| crystal | space group | system | functional | remark | result | measured |
|---|---|---|---|---|---|---|
| cooperite (platinum(II) sulfide) | - | - | GLLB-SC | - | computed smallest direct gap 1.191 eV | optical gap 0.8 eV (298 K) |
| B1 strontium sulfide | - | - | PBEsol | - | elastic constant C44 26.20 GPa; Poisson's ratio (Hill average) 0.233; longitudinal speed of sound in a polycrystal 5.160 km/s; transverse speed of sound in a polycrystal 3.044 km/s; elastic Debye temperature 336.5 K | - |
| Al<sub>2</sub>GaBN<sub>4</sub> | I-42m | -0.8% biaxial strain in the (100) plane | PBEsol | - | mean electron mass 0.38 electron masses | - |
| Al<sub>2</sub>V | P6/mmm | - | PBE | - | volume 14.9 Å³ per atom | - |
| beta-cristobalite SiO2 | I-42d | +0.75% biaxial strain in the (001) plane | non-SCC DFTB (tight binding) | - | energy relative to the unstrained cell 0.194 meV/atom; mean in-plane stress, positive in tension 0.293 GPa | - |
| CaMg<sub>2</sub>N<sub>2</sub> (calcium magnesium nitride) | P-3m1 | - | B3LYP | - | computed smallest direct gap 3.892 eV | band gap 3.2 eV (trigonal P-3m1, powder, 300 K, diffuse reflectance) |
| CdCl2 | R-3m | -1.2% biaxial strain in the (0001) plane | LDA | - | computed smallest direct gap 3.365 eV | unstrained CdCl2 (R-3m): band gap 6.4 eV (single crystal, near-normal-incidence reflectance) |
| alpha-lithium oxide | - | at 5 GPa | GLLB-SC | - | mean electron mass 0.57 electron masses | - |
| AlN (aluminum nitride) | - | - | r2SCAN | - | hole mass (harmonic mean over directions) 0.683 m_e | - |
| B4 magnesium selenide | - | at 1.5 GPa | PBEsol | doubtful | lattice thermal conductivity along the c axis at 300 K 15.68 W/(m K) | - |
| α-Sn | Fd-3m | -1.6% uniaxial strain along [110] | WC | - | computed band gap 0.00 eV | unstrained Sn (α, Fd-3m): band gap 0.0 eV (0 K) |
| NbSiAs | P4/nmm | - | PBEsol | - | resistivity times mean free path, ρλ (along c) 61.93 10⁻¹⁶ Ω m² | - |
| MoNb | P2<sub>1</sub>/m | - | PET-OMAD-S (machine-learned potential) | - | volume 16.3 Å³ per atom | - |
| MAX-phase Nb<sub>2</sub>CGa | - | - | PBEsol | - | density 7.832 g/cm³; mean distance to the nearest neighbour 2.329 Å; lattice constant a 3.119 Å; lattice constant c 13.46 Å; mean distance from the Ga site to its 6 nearest neighbours 2.810 Å | density 7.73 g/cm³ (theoretical density from lattice parameters), a = 3.13, c = 13.56 Å |
| InScN<sub>2</sub> | R-3m | - | GW (G0W0 from PBEsol) | - | computed band gap 3.03 eV | - |
| AlBNSb | R3m | on the lattice of AlBNAs | LDA | - | density of states within about 0.2 eV of the Fermi level 0.147 states/eV per atom | - |
| AlBN2 | R3m | +3% biaxial strain in the (0001) plane | GW (G0W0 from PBEsol) | - | computed smallest direct gap 5.395 eV | - |
| ZnHgAs | F-43m | - | AM05 | - | density of states within about 0.2 eV of the Fermi level 0.575 states/eV per atom; mean Fermi velocity 7.257 10⁵ m/s | - |
| VHf<sub>3</sub>N<sub>4</sub> | P4/mmm | - | PBEsol | - | energy of formation -1.72 eV per atom | - |
| InB<sub>3</sub>N<sub>4</sub> | P-43m | -0.75% biaxial strain in the (001) plane | PBE | - | energy relative to the unstrained cell 1.464 meV/atom; mean in-plane stress, positive in tension -3.652 GPa | - |
| C15 Cu<sub>2</sub>Mg | - | - | PBEsol | - | volume 13.9 Å³ per atom | volume 14.42 Å³/atom (diffraction) |
| hexagonal lithium phosphide | P6<sub>3</sub>/mmc | - | PBEsol | - | lattice constant a 4.202 Å; lattice constant c 7.509 Å; density 1.498 g/cm³; mean distance to the nearest neighbour 2.458 Å; shortest distance from P to its first shell of neighbours 2.426 Å; longest distance from P to its first shell of neighbours 2.727 Å | a = 4.273 Å (Na3As type), density 1.44 g/cm³ (hexagonal, calculated from X-ray cell) |
| CdZn<sub>3</sub>O<sub>4</sub> | Pm-3m | - | LDA | - | shear modulus (Hill average) 76.04 GPa; Young's modulus (Hill average) 201.9 GPa; highest zone-centre vibration of the computed cell 575.4 cm⁻¹; Poisson's ratio (Hill average) 0.328; longitudinal speed of sound in a polycrystal 6.286 km/s; transverse speed of sound in a polycrystal 3.182 km/s | - |
| CaSi<sub>2</sub> (calcium disilicide) | I4/mmm | - | WC | - | volume 22.4 Å³ per atom | CaSi2 (P-3m1): volume 22.25 Å³/atom (diffraction) |